Q: What does r²SCAN give for Mg$_2$Pt$_4$B (Cmmm) (at 9 GPa)?
A: The cell volume per atom is 14 Å³ per atom.

Task: estimate the GGA-PBEsol result for Nb3Ru (Pm-3n).
Answer: cell volume per atom 17 Å³ per atom

Q: What does WC give for Ge6Se5Te (C2/m) (at 1 GPa)?
A: The cell volume per atom is 23 Å³ per atom.

Task: estimate the SevenNet-0 (machine-learned potential) result for Fe8Co3Pt2Ni3 (Amm2).
Answer: cell volume per atom 12 Å³ per atom

Task: estimate the GGA-PBEsol result for Fr$_3$CuAg$_2$P$_2$ (C2/m).
Answer: cell volume per atom 31 Å³ per atom

Task: estimate the PET-OMat-S (machine-learned potential) result for RuNi3SiGe (P-6m2).
Answer: cell volume per atom 12 Å³ per atom

Q: What does HSE give for Sr3C (Cmme)?
A: The cell volume per atom is 38 Å³ per atom.

Q: What does MACE-MPA-0 (machine-learned potential) give for V$_7$Ni (I4/mmm)?
A: The cell volume per atom is 13 Å³ per atom.

Q: What does r2SCAN+rVV10 give for Mg$_2$Pt$_9$Ir (P4/mmm)?
A: The cell volume per atom is 15 Å³ per atom.

Q: What does GGA-PBEsol give for In3LaAs2 (P-3m1)?
A: The cell volume per atom is 24 Å³ per atom.

Q: What does AM05 give for ZrPdGe (P6$_3$mc)?
A: The cell volume per atom is 17 Å³ per atom.

Task: estimate the HSE result for HgSe (P3$_2$21) (+2.4% [1-100] uniaxial strain).
Answer: cell volume per atom 30 Å³ per atom
In experiments on unstrained HgSe (F-43m), the volume is 28.07 Å³/atom (diffraction).

Q: What does GGA-PBEsol give for HfVNi$_4$Si$_4$ (Cmmm)?
A: The cell volume per atom is 13 Å³ per atom.

Q: What does r²SCAN give for Zr3Pt2NiGe3 (P3m1)?
A: The cell volume per atom is 19 Å³ per atom.

Q: What does GGA-PBEsol give for Ti$_3$Pt$_3$Ge$_2$Si (Imm2) ((001) in-plane biaxial strain of +0.8%)?
A: The cell volume per atom is 17 Å³ per atom.

Q: What does rev-vdW-DF2 give for Ru$_3$Ni (Pmm2) ((001) in-plane biaxial strain of +1.5%)?
A: The cell volume per atom is 13 Å³ per atom.

Task: estimate the GGA-PBEsol result for Ru$_3$Co$_2$ (I4/mmm) (+1.2% [001] uniaxial strain).
Answer: cell volume per atom 12 Å³ per atom

Task: estimate the HSE result for Nb$_7$Mo (I4/mmm).
Answer: cell volume per atom 17 Å³ per atom

Q: What does r²SCAN give for MnIr2Al3 (P4/mmm) (remark: doubtful)?
A: The cell volume per atom is 14 Å³ per atom.

Q: What does GGA-PBEsol give for Al$_6$NPAs$_4$ (Pm)?
A: The cell volume per atom is 20 Å³ per atom.

Task: estimate the vdW-DF-cx result for L12 Pt$_3$Sn (Pm-3m).
Answer: cell volume per atom 16 Å³ per atom
Experiment gives Pt3Sn (Pm-3m) a volume of 16.00 Å³/atom (diffraction).

Task: estimate the r²SCAN result for LuScCu$_2$O$_2$Se$_2$ (P4mm) (at 10 GPa).
Answer: cell volume per atom 14 Å³ per atom

Task: estimate the r²SCAN result for KIn$_3$P$_2$Te$_2$ (P-4m2).
Answer: cell volume per atom 34 Å³ per atom

Task: estimate the GGA-PBEsol result for chalcopyrite ZnGeP$_2$ ((110) in-plane biaxial strain of -1.5%).
Answer: cell volume per atom 19 Å³ per atom
Experiment gives unstrained ZnGeP2 (I-42d) a volume of 20.05 Å³/atom (diffraction).